Computed values

DFT (r2SCAN) predicts that CsCl-type nickel beryllide has a S-wave velocity of the polycrystalline material of 4.022 km/s and an elastic-constant Debye temperature TD of 648.6 K. DFT-PBE predicts that fcc iron (remark: not the ground state) has a S-wave velocity of the polycrystalline material of 4.044 km/s and an elastic-constant Debye temperature TD of 605.9 K. In the lab, Fe (Im-3m) shows a transverse speed of sound of 3.11 km/s (polycrystal, 300 K). In the lab, Fe (α, Im-3m) shows a Debye temperature of 464 K (calorimetric, low-temperature limit). DFT-PBE predicts that AlN (space group Fm-3m) has a S-wave velocity of the polycrystalline material of 7.373 km/s and an elastic-constant Debye temperature TD of 1187 K. In the lab, AlN (P63mc) shows a Debye temperature of 1000 K (calorimetric, Debye fit to Cp over wide temperature range). In the lab, AlN (wurtzite, P63mc) shows a transverse speed of sound of 6333 m/s. GFN1-xTB (tight binding) predicts that ordered Si0.5Ge0.5 (space group Imm2) has a S-wave velocity of the polycrystalline material of 3.293 km/s and an elastic-constant Debye temperature TD of 383.4 K. PBE+D4 gives Al3P2As (space group I-4m2) a S-wave velocity of the polycrystalline material of 4.019 km/s and an elastic-constant Debye temperature TD of 481.5 K. DFT (r2SCAN) predicts that Ag2In2SeS3 (space group C2) has a S-wave velocity of the polycrystalline material of 1.693 km/s and an elastic-constant Debye temperature TD of 193.6 K. DFT-PBE predicts that Al3PAs2 (space group P3m1) has a S-wave velocity of the polycrystalline material of 3.626 km/s and an elastic-constant Debye temperature TD of 424.1 K. DFT-PBE gives PbCaZr2O6 (space group Cmmm) a S-wave velocity of the polycrystalline material of 3.621 km/s and an elastic-constant Debye temperature TD of 497.8 K. DFT-PBE predicts that BaCa2Ti3O9 (space group Cmmm) has a S-wave velocity of the polycrystalline material of 4.209 km/s and an elastic-constant Debye temperature TD of 606.8 K. DFT (r2SCAN) gives NbAl (space group Cmmm) a S-wave velocity of the polycrystalline material of 3.494 km/s and an elastic-constant Debye temperature TD of 454.7 K. DFT-PBEsol gives ordered Ti0.5Zr0.5Ge (space group P-6m2) a S-wave velocity of the polycrystalline material of 2.714 km/s and an elastic-constant Debye temperature TD of 349.0 K. PET-MAD-S 1.6 (machine-learned potential) predicts that ordered Sc0.5Ga0.25Al0.25N (space group Imm2) has a S-wave velocity of the polycrystalline material of 5.631 km/s and an elastic-constant Debye temperature TD of 853.4 K. DFT-PBE predicts that CsPbClI2 (space group Pmmm) has a S-wave velocity of the polycrystalline material of 0.962 km/s and an elastic-constant Debye temperature TD of 90.35 K. SevenNet-l3i5 (machine-learned potential) gives CuPt-ordered In0.5Ga0.5Sb a S-wave velocity of the polycrystalline material of 1.650 km/s and an elastic-constant Debye temperature TD of 170.6 K. PET-OMat-S (machine-learned potential) predicts that Fe3CoB4 (space group Pc) has a S-wave velocity of the polycrystalline material of 4.337 km/s and an elastic-constant Debye temperature TD of 720.9 K. DFT-PBEsol predicts that NaLiAl2S4 (space group C2221) has a S-wave velocity of the polycrystalline material of 2.459 km/s and an elastic-constant Debye temperature TD of 295.0 K.